formula & symmetry & case & measured & functional & result \\
\hline
Cu2BaGeS3Se & P1, no. 1 & +2% biaxial strain parallel to (100) & - & r2SCAN & lattice constant a 6.178 Å; lattice constant b 6.390 Å; lattice constant c 6.415 Å; density 4.511 g/cm³; mean distance to the nearest neighbour 2.397 Å; shortest distance from S to its first shell of neighbours 2.235 Å \\
MgCaSi & Pnma, no. 62 & - & a = 7.475, b = 4.427, c = 8.315 Å (296 K, diffraction, on the paper's own axes) & r2SCAN & lattice constant a 7.473 Å; lattice constant b 4.428 Å; lattice constant c 8.262 Å; density 2.246 g/cm³; mean distance to the nearest neighbour 2.849 Å \\
SnTi2CaSrO8 & Cm, no. 8 & - & - & HSE06 & lattice constant a 11.52 Å; lattice constant b 6.125 Å; lattice constant c 5.273 Å; density 4.495 g/cm³; mean distance to the nearest neighbour 2.014 Å; β of the conventional cell 111.0 ° \\
zinc-blende CdSe & - & -1.5% strain applied along the [111] axis & unstrained CdSe (zinc blende, F-43m): density 5.66 g/cm³; unstrained CdSe (β (cubic), F-43m): a = 6.05 Å & r2SCAN & lattice constant a 6.127 Å; density 5.528 g/cm³; mean distance to the nearest neighbour 2.648 Å; shortest distance from Cd to its first shell of neighbours 2.648 Å; longest distance from Cd to its first shell of neighbours 2.655 Å; mean transverse strain 0.469 % \\
rhombohedral As2Te3 & - & +0.8% biaxial strain parallel to (0001) & unstrained As2Te3 (R-3m): a = 4.047, c = 29.492 Å (300 K, powder diffraction); unstrained As2Te3 (monoclinic, C2/m): density 6.25 g/cm³ & r²SCAN+D3(BJ) & lattice constant a 4.077 Å; lattice constant c 29.39 Å; density 6.272 g/cm³; mean distance to the nearest neighbour 2.863 Å; shortest distance from Te to its first shell of neighbours 2.834 Å; longest distance from Te to its first shell of neighbours 2.980 Å \\
Sn7GeAs8Se8 & P2 & at 1 GPa & - & r²SCAN+D3(BJ) & lattice constant a 5.339 Å; lattice constant b 11.57 Å; lattice constant c 10.75 Å; density 5.340 g/cm³; mean distance to the nearest neighbour 2.485 Å; shortest distance from As to its first shell of neighbours 2.447 Å \\
HfSeH2 & R3m, no. 160 & - & - & HSE06 & lattice constant a 3.473 Å; lattice constant c 13.69 Å; density 9.038 g/cm³; mean distance to the nearest neighbour 2.166 Å; shortest distance from Se to its first shell of neighbours 2.552 Å; longest distance from Se to its first shell of neighbours 3.194 Å \\
PdHf2Si2 & Immm, no. 71 & under an applied pressure of 1.5 GPa & - & r2SCAN & lattice constant a 3.781 Å; lattice constant b 5.355 Å; lattice constant c 8.066 Å; density 10.56 g/cm³; mean distance to the nearest neighbour 2.526 Å; shortest distance from Si to its first shell of neighbours 2.341 Å \\
SnZr2S2Se4 & P3m1, no. 156 & -2.4% strain applied along the [11-20] axis & - & r²SCAN+D3(BJ) & lattice constant a 3.746 Å; lattice constant c 18.34 Å; density 5.153 g/cm³; mean distance to the nearest neighbour 2.624 Å; shortest distance from S to its first shell of neighbours 2.552 Å; longest distance from S to its first shell of neighbours 2.617 Å \\
NaZn2GaO4 & I-42m & +2% biaxial strain in the (110) plane & - & r2SCAN & lattice constant a 4.829 Å; lattice constant c 8.552 Å; density 4.791 g/cm³; mean distance to the nearest neighbour 1.939 Å; shortest distance from Zn to its first shell of neighbours 1.990 Å; longest distance from Zn to its first shell of neighbours 2.004 Å \\
SnScIO6 & P312, no. 149 & +1.2% biaxial strain parallel to (0001) & - & r2SCAN & lattice constant a 5.424 Å; lattice constant c 5.068 Å; density 4.971 g/cm³; mean distance to the nearest neighbour 1.992 Å; shortest distance from O to its first shell of neighbours 1.898 Å; longest distance from O to its first shell of neighbours 2.125 Å \\
cubic AlSb & - & under an applied pressure of 2 GPa & AlSb (cubic, F-43m) at ambient pressure: density 4.26 g/cm³ (298 K); AlSb (sphalerite, F-43m) at ambient pressure: a = 6.136 Å (298 K) & r2SCAN & lattice constant a 6.115 Å; density 4.320 g/cm³; mean distance to the nearest neighbour 2.648 Å; shortest distance from Al to its first shell of neighbours 2.648 Å; longest distance from Al to its first shell of neighbours 2.648 Å; change in volume -3.271 % \\
GaZn2 & P-3m1, no. 164 & - & - & r2SCAN & lattice constant a 2.908 Å; lattice constant c 6.313 Å; density 7.202 g/cm³; mean distance to the nearest neighbour 2.665 Å \\
Al2In4As3Sb3 & P3m1, no. 156 & - & - & r2SCAN & lattice constant a 4.360 Å; lattice constant c 21.72 Å; density 5.124 g/cm³; mean distance to the nearest neighbour 2.657 Å \\
Mg3Zr2 & R-3m & +3% biaxial strain in the (0001) plane & - & r2SCAN & lattice constant a 3.323 Å; lattice constant c 38.43 Å; density 3.461 g/cm³; mean distance to the nearest neighbour 3.158 Å; shortest distance from Mg to its first shell of neighbours 3.210 Å; longest distance from Mg to its first shell of neighbours 3.323 Å \\
Bi2Si2O7 & C2/m & - & - & HSE06 & lattice constant a 7.068 Å; lattice constant b 9.350 Å; lattice constant c 4.712 Å; density 6.353 g/cm³; mean distance to the nearest neighbour 1.748 Å; β of the conventional cell 100.3 ° \\
GaAlIn2Se6 & P1, no. 1 & under an applied pressure of 4 GPa & - & r2SCAN & lattice constant a 6.653 Å; lattice constant b 6.692 Å; lattice constant c 6.739 Å; density 5.331 g/cm³; mean distance to the nearest neighbour 2.389 Å; shortest distance from Al to its first shell of neighbours 2.302 Å \\
BiLi2NaI6 & R3, no. 146 & +1.5% biaxial strain parallel to (0001) & - & r2SCAN & lattice constant a 7.804 Å; lattice constant c 20.91 Å; density 4.549 g/cm³; mean distance to the nearest neighbour 3.022 Å; shortest distance from I to its first shell of neighbours 2.967 Å; longest distance from I to its first shell of neighbours 3.285 Å \\
WGe2 & I4/mmm, no. 139 & - & a = 3.337, c = 8.276 Å (MoSi2 type, W-rich limit of homogeneity range, quenched from 77 kbar synthesis, X-ray powder diffraction), density 12.1 g/cm³ (MoSi2 type, X-ray density, Ge-rich limit of homogeneity range, X-ray powder diffraction) & r2SCAN & lattice constant a 3.323 Å; lattice constant c 8.183 Å; density 12.10 g/cm³; mean distance to the nearest neighbour 2.671 Å \\
RaSr2Se3 & P-3m1 & - & - & r2SCAN & lattice constant a 4.563 Å; lattice constant c 11.24 Å; density 5.228 g/cm³; mean distance to the nearest neighbour 3.203 Å; shortest distance from Se to its first shell of neighbours 3.171 Å; longest distance from Se to its first shell of neighbours 3.360 Å \\
Ga3InP2Sb2 & P-4m2, no. 115 & - & - & r2SCAN & lattice constant a 4.176 Å; lattice constant c 11.81 Å; density 5.072 g/cm³; mean distance to the nearest neighbour 2.522 Å \\
BaSe3 & Pc, no. 7 & - & BaSe3 (BaS3 type, P-421m): density 5.52 g/cm³ (X-ray powder diffraction) & PBEsol & lattice constant a 5.121 Å; lattice constant b 7.778 Å; lattice constant c 7.899 Å; density 5.128 g/cm³; mean distance to the nearest neighbour 2.609 Å; β of the conventional cell 129.6 ° \\
WTaSSe3 & P3m1, no. 156 & - & - & r²SCAN+D3(BJ) & lattice constant a 3.342 Å; lattice constant c 12.80 Å; density 8.502 g/cm³; mean distance to the nearest neighbour 2.517 Å \\
AlInNi2Pt2Ti2 & P-4m2, no. 115 & - & - & r2SCAN & lattice constant a 4.243 Å; lattice constant c 6.515 Å; density 10.55 g/cm³; mean distance to the nearest neighbour 2.623 Å; shortest distance from Pt to its first shell of neighbours 2.594 Å; longest distance from Pt to its first shell of neighbours 3.001 Å \\
theta-Al2O3 & - & +1.6% strain applied along the [100] axis & Al2O3 (C2/m): a = 11.854, b = 2.904, c = 5.622 Å (neutron powder diffraction, on the paper's own axes); unstrained Al2O3 (θ, monoclinic, C2/m): density 3.56 g/cm³ & r2SCAN & lattice constant a 11.98 Å; lattice constant b 2.897 Å; lattice constant c 5.592 Å; density 3.595 g/cm³; mean distance to the nearest neighbour 1.786 Å; shortest distance from Al to its first shell of neighbours 1.753 Å \\
ZrAg3NaSe4 & P-43m, no. 215 & -2% biaxial strain parallel to (111) & - & r2SCAN & lattice constant a 6.286 Å; density 5.047 g/cm³; mean distance to the nearest neighbour 2.630 Å; shortest distance from Se to its first shell of neighbours 2.556 Å; longest distance from Se to its first shell of neighbours 2.894 Å; strain normal to the (111) plane 2.564 % \\
Ca4SrS5 & C2/m, no. 12 & - & - & r2SCAN & lattice constant a 13.53 Å; lattice constant b 4.077 Å; lattice constant c 9.996 Å; density 2.826 g/cm³; mean distance to the nearest neighbour 2.845 Å; β of the conventional cell 119.5 ° \\
ZnFeLa2O6 & R-3, no. 148 & - & - & PBEsol & lattice constant a 5.504 Å; lattice constant c 13.06 Å; density 7.200 g/cm³; mean distance to the nearest neighbour 1.997 Å \\
AlInAsSb & Pmm2, no. 25 & +2.4% strain applied along the [010] axis & - & r2SCAN & lattice constant a 4.316 Å; lattice constant b 4.443 Å; lattice constant c 12.07 Å; density 4.858 g/cm³; mean distance to the nearest neighbour 2.626 Å; shortest distance from As to its first shell of neighbours 2.510 Å \\
InAgMg2Se4 & I-42m, no. 121 & - & - & r2SCAN & lattice constant a 6.076 Å; lattice constant c 11.77 Å; density 4.488 g/cm³; mean distance to the nearest neighbour 2.591 Å; shortest distance from Ag to its first shell of neighbours 2.666 Å; longest distance from Ag to its first shell of neighbours 2.666 Å \\
CaO & P63/mmc, no. 194 & - & CaO (Fm-3m): density 3.32 g/cm³ (293 K, approximate) & r2SCAN & lattice constant a 3.307 Å; lattice constant c 5.803 Å; density 3.388 g/cm³; mean distance to the nearest neighbour 2.398 Å; shortest distance from Ca to its first shell of neighbours 2.398 Å; longest distance from Ca to its first shell of neighbours 2.398 Å \\
Zn2CaPBr3 & Pm, no. 6 & - & - & r2SCAN & lattice constant a 6.392 Å; lattice constant b 4.173 Å; lattice constant c 7.305 Å; density 3.763 g/cm³; mean distance to the nearest neighbour 2.480 Å; β of the conventional cell 90.06 ° \\